First-principles data

r2SCAN+U predicts that Li2CeNpF8 in I-4 has a calculated least direct gap of 1.37 eV and a calculated band gap with spin-orbit coupling of 1.01 eV.

DFT-HSE06 gives BiCrO4 in Cmmm a calculated least direct gap of 1.37 eV and a calculated band gap with spin-orbit coupling of 1.24 eV.

DFT-HSE06 predicts that KMgBi in P4/nmm has a calculated least direct gap of 1.05 eV, a calculated band gap with spin-orbit coupling of 0.44 eV and a calculated least direct gap with spin-orbit coupling of 0.44 eV. As measured, KMgBi (P4/nmm) has a band gap of 0.02 eV (single crystal, 5.2 K, scanning tunnelling spectroscopy).

DFT-HSE06 gives AgMgPO4 in I-4 a calculated least direct gap of 4.70 eV and a calculated band gap with spin-orbit coupling of 4.10 eV.